With r2SCAN, we obtain for zirconium germanide (Zr₅Ge₃) (P6₃/mcm) a mean atomic volume of 19.9 Å3/atom.
Calculations on thortveitite-type scandium disilicate with r2SCAN yield a mean atomic volume of 11.5 Å3/atom. In the lab, it shows a volume of 11.47 Å³/atom (diffraction).
With r2SCAN, we obtain for ordered Hf₀.₇₅Zr₀.₂₅O₂ (P2) a mean atomic volume of 12.3 Å3/atom.
Calculations on Ba₃Bi₂TeO₉ (P-3c1) with r2SCAN yield a mean atomic volume of 16.5 Å3/atom. When it is measured, the volume is 16.41 Å³/atom (diffraction).
Calculations on Ca2Ga2Se2S3 (P-3m1) with r2SCAN yield a mean atomic volume of 24.1 Å3/atom.
With r2SCAN, we obtain for Fe₂TiGa intermetallic (Fm-3m) a mean atomic volume of 13.2 Å3/atom. In the lab, it shows a volume of 12.54 Å³/atom (diffraction).
With r²SCAN+rVV10, we obtain for La₃Ga₄ intermetallic (Immm) a mean atomic volume of 25.9 Å3/atom.
With r2SCAN, we obtain for yttrium zirconium nitride (Y₂ZrN₃) (P-3m1) a mean atomic volume of 13.6 Å3/atom.
Calculations on Zr₂CuAl₅ intermetallic (Pbam) with r2SCAN yield a mean atomic volume of 16.6 Å3/atom.
With r2SCAN, we obtain for calcium tin oxide (Ca₂Sn₃O₈) (C2/m) a mean atomic volume of 13.9 Å3/atom.
With r2SCAN, we obtain for erbium yttrium aluminum oxide (ErYAl₂O₆) (Pmc2₁) a mean atomic volume of 10.1 Å3/atom.
Calculations on Fe3Co7 (C2/m) with r2SCAN yield a mean atomic volume of 11.2 Å3/atom.
Calculations on lanthanum oxide (La₂O) (Fd-3m) with r2SCAN yield a mean atomic volume of 25.8 Å3/atom.
Calculations on La₂(CN₂)₃ (C2/c) with r2SCAN yield a mean atomic volume of 14.1 Å3/atom.
With r2SCAN, we obtain for zirconium copper germanide (ZrCuGe₂) (P4/nmm) a mean atomic volume of 16.5 Å3/atom.
Calculations on epsilon-cobalt monosilicide with r2SCAN yield a mean atomic volume of 10.5 Å3/atom.